Simulation summary

Crystal  Space group  Case  Functional  Remark  Result  experiment
tetragonal GeSc2Te4(100) slab  I-4m2, #119  thickness t = 8.7 Å  HSE06  -  mean nearest-neighbor separation 2.799 Å; slab thickness between the outermost nuclei 6.900 Å; smallest interatomic separation 2.689 Å  -
tetragonal FePd2Zn(110) slab  P4/mmm, #123  thickness t = 3.9 Å  PBEsol  -  E_vac − EF 4.72 eV  -
orthorhombic Ba4Pt8As3P  C222, #21  -  PET-MAD-S 1.6 (machine-learned potential)  -  ΔEf -0.98 eV per atom  -
trigonal MgPb2S3(10-10) slab  P-3m1, #164  thickness t = 13.8 Å  HISS  -  electron affinity χ 3.54 eV  -
Sc4IrAl3  Pmmm  neutral Sc vacancy (next to 6 Al, 2 Ir and 6 Sc), 32-atom cell  r2SCAN  -  average outward breathing displacement of the defect's nearest neighbours -0.127 Å; greatest distance moved by any host atom 0.639 Å  -
tetragonal SnS2  P4_2/nmc, #137  -  HISS  -  calculated VBM–CBM gap 2.56 eV  SnS2 (hexagonal, P-3m1): band gap = 2.3 eV
Co2PtNiAl2  P4mm  (110) surface, 3.9 Å film  r2SCAN  -  E_vac − EF 4.71 eV  -
monoclinic Sc3AsTe2(010) slab  C2/c, #15  thickness t = 18.0 Å  PBEsol  -  E_vac − EF 3.50 eV  -
TiAl3-type TaPd3  -  Mo(Pd) (site 1 of 2), site fraction 1/27  BLYP  -  density of states within about 0.4 eV of the Fermi energy 0.497 states/eV per atom  -
monoclinic CsRbNa2Cu2P2  Pm, #6  -  r2SCAN  -  V/N 27.5 Å³/atom  -
rhombohedral Mg2Cd2Se3Te(11-20) slab  R3m, #160  thickness t = 10.8 Å  r2SCAN  -  electron affinity χ 3.73 eV  -
Ir6CoGa5  Immm  -  HSE06  -  density of states within about 0.4 eV of the Fermi energy 0.112 states/eV per atom; degree of spin polarisation around EF 10.52 %; largest atomic spin magnetic moment 2.339 μB  -
orthorhombic PdCuGaO4  Imma, #74  neutral Ga(Cu), 28-site supercell  LDA  doubtful  total spin magnetic moment of the cell 0.153 μB; largest atomic spin magnetic moment 0.021 μB  -
orthorhombic CdHgS2  Pna2_1, #33  P(S) (site 2 of 2), site fraction 1/16  HSE06  -  calculated maximum gap around the Fermi energy 1.096 eV; calculated energy gap between occupied and unoccupied states 0.000 eV  -
trigonal Ta4W2Mo3(10-10) slab  P-3m1, #164  thickness t = 3.9 Å  HSE06  doubtful: it includes the strain energy of another functional's geometry  E_surf 3.38 J/m^2  -
orthorhombic LiO(001) slab  Pnma, #62  thickness t = 9.2 Å  HISS  -  calculated minimum direct energy gap 4.812 eV  bulk LiO (P63/mmc): optical gap = 3.0 eV (powder, 295 K, UV/Vis diffuse reflectance)
fergusonite LuTaO4  C2/c, #15  Fe(Ta), site fraction 1/4  r2SCAN  -  total spin magnetic moment of the cell 3 μB; largest atomic spin magnetic moment 2.399 μB  -
Mg3Bi2  R-3c  (0001) surface, 8.6 Å film  LAK  -  ionization energy 4.32 eV  -
tetragonal Hf5Zr2C7  I4/mmm, #139  -  SCAN  -  density of states within about 0.4 eV of the Fermi energy 0.131 states/eV per atom  -
orthorhombic ZnTa2O6  Imm2, #44  -  r2SCAN  doubtful  harmonic mean of the directional hole effective masses 1.616 m₀  -
tetragonal Pd2AuAl  P4/mmm, #123  -  r2SCAN  -  a-axis lattice constant 2.933 Å; c-axis lattice parameter 7.029 Å  -
monoclinic ZrMo2B4  C2/m, #12  Ta(Mo), site fraction 1/10  HISS  -  density of states within about 0.4 eV of the Fermi energy 0.240 states/eV per atom  -
rhombohedral CrCl3  R-3, #148  two-dimensional (2D) nanosheet, 2-layer-thick film  r2SCAN+rVV10  -  ionization energy 7.38 eV  -
cubic Y4Bi3  I-43d, #220  neutral Bi(i), 28-site supercell, μ_Y at the Y-rich limit  PET-OMat-S (machine-learned potential)  -  defect formation energy 4.23 eV  -
orthorhombic CaV2O5  Pmmn, #59  -  HSE06  doubtful  calculated maximum gap around the Fermi energy 3.382 eV  -
trigonal Sc3RuGa3Ge2  P31m, #157  Ti(Sc), site fraction 1/9  r2SCAN  -  a-axis lattice constant 6.642 Å; c-axis lattice parameter 4.051 Å; average distance from the dopant site to its 15 nearest neighbors 3.090 Å; atomic volume change ΔΩ/Ω0 -1.120 %  -
ZrPd6Zn  P4/mmm  neutral Pd vacancy (site 2 of 2), 32-atom cell, from the pure elements  optB86b-vdW  doubtful: it includes the strain energy of another functional's geometry  defect formation energy 1.80 eV  -
orthorhombic Cu2ZnSnS4  Pmn2_1, #31  Pb(Sn), site fraction 1/4  PBE0  -  calculated energy gap between occupied and unoccupied states 1.269 eV  -
W4Mo  I4/m  (100) surface, 3.5 Å film  r2SCAN+rVV10  -  E_surf 3.95 J/m^2  -
tetragonal CaMnSb2(101) slab  P4/nmm, #129  thickness t = 4.0 Å  HSE06  not the ground state; doubtful  degree of spin polarisation around EF -71.09 %  -
SnGeS2Se2  Cm  sheet, 2 layers  LDA  doubtful  ionization energy 5.74 eV  -
monoclinic InSbS  C2/m, #12  two-dimensional (2D) nanosheet, 1 layer thick  rVV10  -  cleavage energy Ecl 0.38 J/m^2  -